First-principles data

C₇H₈S [P2₁], at 4 GPa / rVV10 / mean atomic volume 8.5 A^3/atom
C₁₀H₈N₆ [P2₁/c] / PET-MAD-S 1.6+D3(BJ) (machine-learned potential) / mean atomic volume 9.9 A^3/atom; vs lab value: volume 10.30 Å³/atom (288 K, diffraction)